Calculated properties

Cr3Si-type Nb3Sb; r2SCAN meta-GGA; volume 18.4 Å³/atom; vs experiment: volume 18.24 Å³/atom (diffraction)
HfZr2Au (P4mm); r2SCAN meta-GGA; volume 21.3 Å³/atom
Sn8Pt2Ni (#2); r2SCAN meta-GGA; volume 23.2 Å³/atom
AgCo2La4 (#63); r2SCAN meta-GGA; volume 26.6 Å³/atom